* Co3TiO8 in Immm, No. 71: DFT-r2SCAN volume per atom 9.1 Å^3/atom
* Ni2Cu5Al in P4/mmm: DFT-r2SCAN volume per atom 11.4 Å^3/atom
* NaGaSn2 in Pna21, No. 33: DFT-r2SCAN shear modulus of elasticity 28 GPa, E 69 GPa
* CsKIn2Sb8 in Pmn21: phonons at Γ and the response to a field (r²SCAN+rVV10) AMSET input static dielectric constant ε_0 12.8, effective polar phonon energy 13 meV
* α-germanium(II) sulfide, carriers: electrons: DFT-HSE06 smallest vertical energy difference, up to 5 eV, between the electron band and the next band near the conduction band edge in HSE06 1.29 eV, in-plane m*_e,max/m*_e,min (HSE06) 5.6, minimum in-plane m_e* (HSE06) 0.13 mₑ
* delafossite AgRhO2 in R-3m, No. 166: DFT-r2SCAN volume per atom 12.8 Å^3/atom
* AgPbZrVO6 in R3m, No. 160: DFT-HSE06 calculated bandgap energy 2.95 eV
* In4S3 in C2/m, No. 12, temperature: 600, bands: hse06, carriers: holes, doping: 19: AMSET without the carriers' screening of phonons (r²SCAN's bands fitted to HSE06's, with spin-orbit coupling) μ_p at 600 K from AMSET 7 cm²/Vs, AMSET hole mobility along the second-best axis at 600 K 5 cm²/Vs, ratio of POP to total scattering rate for holes in the pristine crystal at T = 600 K 94 %, polar optical phonon scattering rate of holes in the pure crystal at 600 K 346.4 per ps, AMSET-calculated mobility at 600 K for a hole concentration of 10¹⁹ cm⁻³ 7 cm²/Vs, hole conductivity σ_p from AMSET (10¹⁹ holes/cm³, 600 K) 11 S/cm
* Ti2PoO6 in Pnma: r²SCANh optical dielectric constant 6.31, min. optical phonon freq. (Γ point) -11 cm-1, frequency of the highest optical mode at the Γ point (LO–TO splitting included) 869 cm-1
* Mg3N2 (trimagnesium dinitride) in Ia-3, No. 206, wavelength: 589: HSE06 with independent particles α at 589 nm based on the HSE06 electronic structure 0 per μm, electronic contribution to the relative permittivity from HSE06 bands at the independent-particle level 4.40, Abbe number from the HSE06 band structure 11.2
* Ni2OsIr2(011) surface in C2/m, No. 12, no spin: DFT-r2SCAN workfunction 5.15 eV
* BiIn3Te4 in I4/mmm, No. 139: the bands' velocities (r²SCAN, with PBEsol's spin-orbit correction) ħω_p (r2SCAN, incl. any SOC correction) 4.34 eV
* Nb2B2C in R-3m, No. 166: DFT-r2SCAN net spin moment 0.00 μB per atom
* HfV2O6 in C2/m, No. 12: Boltzmann equation in r²SCAN+U wave-like tunneling fraction of the lattice thermal conductivity at 300 K from the Boltzmann transport equation with r2SCAN+U 4.88 %, mean relative phonon linewidth at 300 K (r2SCAN+U) 2.3 %
* Fe5AlS8 in F-43m: DFT-r2SCAN max. atomic moment 3.58 μB, net magnetization 0.61 T, absolute spin polarisation at the Fermi level 96 %
* HfCl2 in P63/mmc: HSE06+D3 position of the strongest Raman peak (HSE06) 238 cm-1, HSE06 Raman efficiency of the most intense line above 50 cm⁻¹ 1277.7 10⁻⁹ per cm and steradian, total Raman scattering efficiency above 50 cm⁻¹ (HSE06, LO modes excluded) 2016.0 10⁻⁹ per cm and steradian, fraction of the total integrated Raman intensity in the strongest peak (HSE06) 63 %, maximum phonon frequency ω_max at Γ (HSE06, no NAC) 341 cm-1
* Sc2Mg6N in P-3m1, No. 164: DFT-r2SCAN bulk modulus K 55 GPa
* LiAg2SbSeS3 in P1, No. 1: DFT-HSE06 calculated min. direct gap 1.67 eV
* ZnSnO2 in C2/m, No. 12: perturbation theory (r²SCAN) AMSET input high-frequency relative permittivity 5.9
* RbRhTe2 in P63/mmc, No. 194: r²SCAN+rVV10 crystallographic density D_x 6.30 g/cc, energy relative to the most stable decomposition products 12 meV atom⁻¹, crystal binding energy relative to isolated atoms 3.61 eV atom⁻¹
* TiNBr (titanium nitride bromide) in P4/nmm, No. 129: r²SCAN+rVV10 volume per atom 20.8 Å^3/atom [experiment: TiNBr (Pmmn): volume 18.26 Å³/atom (diffraction)]
* NaSrI2Br in Pnma, (010) surface: DFT-r2SCAN surface energy σ 0.22 J/m²
* LiInTi2O6 in R32, No. 155: DFT-r2SCAN calculated min. direct gap 2.79 eV
* Zr3GeC in Cmcm, No. 63, spin-orbit: if heavy: DFT-r2SCAN 300 K resistivity of 8-nm-wide square nanowires from r2SCAN, corrected for spin-orbit interaction where applicable 26.1 μΩ cm